Computed values

When alpha-Cr₂O₃ (+2% biaxial strain parallel to (10-10)) is calculated with PBEsol, the V/N is 9 Å3/atom. When unstrained Cr2O3 (R-3c) is measured, the volume is 9.65 Å³/atom (diffraction). We ran SevenNet-0 (machine-learned potential) on N2 Ta1 W1 (P3m1) (+4.5% biaxial strain parallel to (0001)) and found that its V/N is 13 Å3/atom. We ran r2SCAN on O5 Ta1 V1 (P2₁/m) (+1.5% biaxial strain parallel to (010)) and found that its V/N is 13 Å3/atom. As measured, unstrained O5 Ta1 V1 (Pnma) has a volume of 16.19 Å³/atom (diffraction). We ran LDA on BiSbO4 (P-1) (at 5 GPa) and found that its V/N is 13 Å3/atom. When BiSbO4 (C2/c) at ambient pressure is measured, the volume is 12.86 Å³/atom (293 K, diffraction). We ran CHGNet 0.3.0 (machine-learned potential) on B3 AlAs (-1% biaxial strain parallel to (001)) and found that its V/N is 23 Å3/atom. In the lab, unstrained AlAs (F-43m) shows a volume of 22.67 Å³/atom (diffraction). We ran TPSS on B1 N1 (F-43m) and found that its V/N is 6 Å3/atom. Measurements on it find a volume of 5.91 Å³/atom (diffraction). When sphalerite-type CdTe ([110] axis strained uniaxially by +2.4%) is calculated with bond-order (force field), the V/N is 34 Å3/atom. Experiment gives unstrained CdTe (F-43m) a volume of 34.01 Å³/atom (diffraction). We ran r2SCAN on O6 Sr2 Ta1 Ti1 (P4/mmm) and found that its V/N is 13 Å3/atom. We ran MACE-MPA-0 (machine-learned potential) on Ba2 Mn1 O6 Sn1 (P-3m1) ([0001] axis strained uniaxially by +0.5%) and found that its V/N is 16 Å3/atom. When ordered In₀.₅Ga₀.₅N (Cm) ([001] axis strained uniaxially by +3%) is calculated with GFN1-xTB (tight binding), the V/N is 15 Å3/atom. We ran PET-OMat-S (machine-learned potential) on Mo1 P1 (P6₃/mmc) (wurtzite input cell) and found that its V/N is 18 Å3/atom. Experiment gives Mo1 P1 (P-6m2) a volume of 14.35 Å³/atom (diffraction). We ran PET-MAD-S 1.6 (machine-learned potential) on Co3NiSi8 (Cmmm) (+1.5% uniaxial strain along [100]) and found that its V/N is 13 Å3/atom. When Co1 Fe4 Ni2 Pt1 (P4/mmm) is calculated with PBE, the V/N is 12 Å3/atom. When SiGe (P63/mmc) is calculated with r2SCAN+rVV10, the V/N is 18 Å3/atom. When ordered Mg₀.₂₅Zn₀.₇₅O (Amm2) is calculated with rigid-ion Morse (force field), the V/N is 12 Å3/atom. We ran optB88-vdW on ordered Hf₀.₅Zr₀.₅O₂ (I-4m2) and found that its V/N is 14 Å3/atom. When Nb1 O5 Ta1 (P2/m) is calculated with r2SCAN, the V/N is 14 Å3/atom. When Ruddlesden-Popper Sr₂SnO₄ (I4/mmm) is calculated with WC, the V/N is 15 Å3/atom. We ran PBEsol on Ge1 Si1 W1 (Ibam) ([010] axis strained uniaxially by +2.4%) and found that its V/N is 14 Å3/atom. When Ba1 O2 S1 V1 (Pmm2) (alternating spin-up and spin-down (001) planes) is calculated with PBEsol, the V/N is 17 Å3/atom. When Br2 F1 Na1 (P4/mmm) (pressurized to 0.5 GPa) is calculated with r2SCAN+D4, the V/N is 23 Å3/atom. We ran PET-MAD-S 1.6 (machine-learned potential) on Al1 As5 Ga2 In2 (R3m) and found that its V/N is 25 Å3/atom. We ran SevenNet-0 (machine-learned potential) on cubic perovskite KNiF₃ and found that its V/N is 14 Å3/atom. When Pt1 Tl4 (Im-3m) is calculated with LDA, the V/N is 27 Å3/atom.